We ran r²SCAN on Nd2SiO5 (#15) and found that its G-modulus is 55 GPa and its Young's modulus (Y) is 135 GPa.
We ran r²SCAN on NiPdGe (P4/nmm) and found that its G-modulus is 58 GPa and its Young's modulus (Y) is 156 GPa.
When ScHf3C3N (#221) is calculated with r²SCAN, the G-modulus is 185 GPa and the Young's modulus (Y) is 439 GPa.
We ran r²SCAN on ScTaO4 (#12) and found that its G-modulus is 58 GPa and its Young's modulus (Y) is 157 GPa.
When Ag2MgSn2Cl8 (#5) is calculated with r2SCAN+rVV10, the G-modulus is 10 GPa and the Young's modulus (Y) is 27 GPa.
When corundum-type Ti2O3 (#167) is calculated with r²SCAN, the G-modulus is 96 GPa and the Young's modulus (Y) is 254 GPa. In experiments on it, the shear modulus is 94.5 GPa.
We ran r²SCAN on Cd2Cr3IrS8 (#51) and found that its G-modulus is 36 GPa and its Young's modulus (Y) is 96 GPa.
We ran r2SCAN+rVV10 on GeS (#63) and found that its G-modulus is 20 GPa and its Young's modulus (Y) is 49 GPa.
We ran r2SCAN+U+rVV10 on NaNi2AlO6 (#10) and found that its G-modulus is 40 GPa and its Young's modulus (Y) is 101 GPa.
When Y(BF4)3 (#226) is calculated with r²SCAN, the G-modulus is 19 GPa and the Young's modulus (Y) is 49 GPa.
We ran r²SCAN on BaAlSi (#187) and found that its G-modulus is 41 GPa and its Young's modulus (Y) is 97 GPa.
We ran r²SCAN on Rh5Ge3 (Pbam) and found that its G-modulus is 61 GPa and its Young's modulus (Y) is 165 GPa.
When Ru15Os16IrSi32 (#229) is calculated with r²SCAN, the G-modulus is 142 GPa and the Young's modulus (Y) is 369 GPa.
We ran r2SCAN+rVV10 on PbFCl-type BiOBr and found that its G-modulus is 28 GPa and its Young's modulus (Y) is 68 GPa.
When gamma-Ag9In4 is calculated with r²SCAN, the G-modulus is 37 GPa and the Young's modulus (Y) is 97 GPa.
When TiO2 (I4/mmm) is calculated with r2SCAN+U, the G-modulus is 62 GPa and the Young's modulus (Y) is 169 GPa. Measurements on TiO2 (P42/mnm) find a Young's modulus of 285.1 GPa (Hill average of measured elastic constants). Measurements on TiO2 (rutile, P42/mnm) find a shear modulus of 108.1 GPa (isotropic polycrystalline average).
We ran r²SCAN on BeSe (R3m) and found that its G-modulus is 56 GPa and its Young's modulus (Y) is 137 GPa.
We ran r²SCAN on HfZr2Ni2 (#12) and found that its G-modulus is 41 GPa and its Young's modulus (Y) is 110 GPa.
When RuPdZnIn (F-43m) is calculated with r2SCAN+rVV10, the G-modulus is 71.1 GPa and the Young's modulus (Y) is 188 GPa.
We ran r²SCAN on Zr3Al (#139) and found that its G-modulus is 50 GPa and its Young's modulus (Y) is 129 GPa. When Zr3Al (L1_2, Pm-3m) is measured, the Young's modulus is 135 GPa.
When Sb22Te3 (R3) is calculated with r2SCAN+D4, the G-modulus is 25 GPa and the Young's modulus (Y) is 60 GPa.
When Ba2ZnPoO6 (#225) is calculated with r²SCAN, the G-modulus is 58 GPa and the Young's modulus (Y) is 151 GPa.
We ran r²SCAN on SrPbW2O8 (#82) and found that its G-modulus is 31 GPa and its Young's modulus (Y) is 81 GPa.
We ran r2SCAN+rVV10 on SeO2 (#61) and found that its G-modulus is 16 GPa and its Young's modulus (Y) is 41 GPa.
When AgAuAl2O4 (P2/m) is calculated with r²SCAN, the G-modulus is 74 GPa and the Young's modulus (Y) is 195 GPa.
When SbAsSeS2 (#14) is calculated with r2SCAN+D4, the G-modulus is 13 GPa and the Young's modulus (Y) is 32 GPa.
We ran r2SCAN+rVV10 on Ag3F2 (#229) and found that its G-modulus is 7 GPa and its Young's modulus (Y) is 19 GPa.
We ran r²SCAN on Zn3Al3O8 (#166) and found that its G-modulus is 89 GPa and its Young's modulus (Y) is 231 GPa.
We ran r2SCAN+rVV10 on K2MgP2S6 (#14) and found that its G-modulus is 12 GPa and its Young's modulus (Y) is 30 GPa.
We ran r²SCAN on ordered Mg0.5Cd0.5BeTe2 (#7) and found that its G-modulus is 23 GPa and its Young's modulus (Y) is 60 GPa.
When Mo3CoPt2 (#51) is calculated with PBEsol, the G-modulus is 148 GPa and the Young's modulus (Y) is 381 GPa.
When Sc2W5B7 (#63) is calculated with r²SCAN, the G-modulus is 209 GPa and the Young's modulus (Y) is 504 GPa.